Ca2N [R-3m, #166] by r2SCAN → lattice parameter a 3.602 Å, c 19.31 Å, crystallographic density D_x 2.162 g/cc, mean NN distance 2.426 Å, mean interatomic distance between calcium and its 3 nearest neighbouring atoms 2.426 Å [expt.: a = 3.627, c = 18.972 Å (298 K, diffraction)]
RbNaLi2Se4 [P-6m2, #187], m/n superlattice, m = 1, n = 1 by PBEsol → volume 25.0 Å3/atom